Task: estimate the r²SCAN+rVV10 result for Na2Pb3NpSe6 in C2/m.
Answer: mean atomic volume 27.3 Å³ per atom

Q: What does DFT (r2SCAN) give for Ti3Se5 in P-1?
A: The mean atomic volume is 21.2 Å³ per atom.

Task: estimate the DFT (r2SCAN) result for CaIrZnAl in C2/m.
Answer: mean atomic volume 19.6 Å³ per atom

Task: estimate the DFT (r2SCAN) result for Co3Ir in P63/mmc.
Answer: mean atomic volume 11.8 Å³ per atom

Task: estimate the r²SCAN+rVV10 result for TlPaSe3 in R-3.
Answer: mean atomic volume 32.5 Å³ per atom

Task: estimate the r²SCAN+rVV10 result for AuInSnSe3 in Cmcm.
Answer: mean atomic volume 25.1 Å³ per atom

Task: estimate the r²SCAN+rVV10 result for NbI4 in Cmc2_1.
Answer: mean atomic volume 36.1 Å³ per atom

Q: What does r²SCAN+rVV10 give for C18H12Cl2MnN6 in P-1?
A: The mean atomic volume is 11.0 Å³ per atom.

Q: What does DFT (r2SCAN) give for Sc4Co7Si6 in Im-3m?
A: The mean atomic volume is 13.2 Å³ per atom.

Task: estimate the DFT (r2SCAN) result for TlAgCeF6 in P-31c.
Answer: mean atomic volume 20.7 Å³ per atom

Task: estimate the DFT (r2SCAN) result for Al3BC3 in P6_3/mmc.
Answer: mean atomic volume 11.4 Å³ per atom

Q: What does DFT (r2SCAN) give for PrBiCu2O2Se2 in P4mm?
A: The mean atomic volume is 17.6 Å³ per atom.

Task: estimate the r²SCAN+rVV10 result for Tl3(SeH)4 in P-1.
Answer: mean atomic volume 22.9 Å³ per atom

Q: What does DFT (r2SCAN) give for ordered LaIn0.25Al0.75 in R-3m?
A: The mean atomic volume is 28.6 Å³ per atom.

Q: What does r²SCAN+rVV10 give for Cs3Sm3PuS8 in R-3m?
A: The mean atomic volume is 31.5 Å³ per atom.

Task: estimate the DFT (r2SCAN) result for Sc4RuAl in F-43m.
Answer: mean atomic volume 20.7 Å³ per atom

Task: estimate the DFT (r2SCAN) result for Ba2CuIn7 in P-4m2.
Answer: mean atomic volume 28.6 Å³ per atom

Q: What does DFT (r2SCAN) give for Y2Rh3PdGa4 in P-4m2?
A: The mean atomic volume is 17.8 Å³ per atom.

Q: What does DFT (r2SCAN) give for CoPt6Zn in P4/mmm?
A: The mean atomic volume is 14.6 Å³ per atom.

Task: estimate the r²SCAN+rVV10 result for Rb2LiRhBr6 in P-3m1.
Answer: mean atomic volume 28.8 Å³ per atom

Q: What does DFT (r2SCAN) give for K2Li2ZrO4 in C2/m?
A: The mean atomic volume is 12.9 Å³ per atom.

Q: What does DFT (r2SCAN) give for GdSn2 in Cmcm?
A: The mean atomic volume is 26.8 Å³ per atom.

Q: What does DFT (r2SCAN) give for CaPd5Sb2 in Immm?
A: The mean atomic volume is 19.5 Å³ per atom.

Task: estimate the r²SCAN+rVV10 result for UH12C8O6 in P-1.
Answer: mean atomic volume 8.8 Å³ per atom
In the lab, it shows a volume of 9.39 Å³/atom (298 K, diffraction).

Q: What does DFT (r2SCAN) give for Sr12Au5In in Immm?
A: The mean atomic volume is 36.5 Å³ per atom.

Task: estimate the r²SCAN+U result for MnOF in Pm.
Answer: mean atomic volume 11.1 Å³ per atom

Task: estimate the r²SCAN+U result for AgMnO3 in Im-3.
Answer: mean atomic volume 10.3 Å³ per atom

Task: estimate the r²SCAN+rVV10 result for Cu2IrCl8 in P-1.
Answer: mean atomic volume 21.9 Å³ per atom

Q: What does DFT (r2SCAN) give for TlCr4VS8 in Cm?
A: The mean atomic volume is 18.6 Å³ per atom.

Q: What does r²SCAN+U give for Ba2YPuO6 in I4/m?
A: The mean atomic volume is 16.3 Å³ per atom.

Task: estimate the DFT (r2SCAN) result for HfFeAl in Imma.
Answer: mean atomic volume 15.7 Å³ per atom

Q: What does DFT (r2SCAN) give for YPd4Au3 in Pmma?
A: The mean atomic volume is 17.1 Å³ per atom.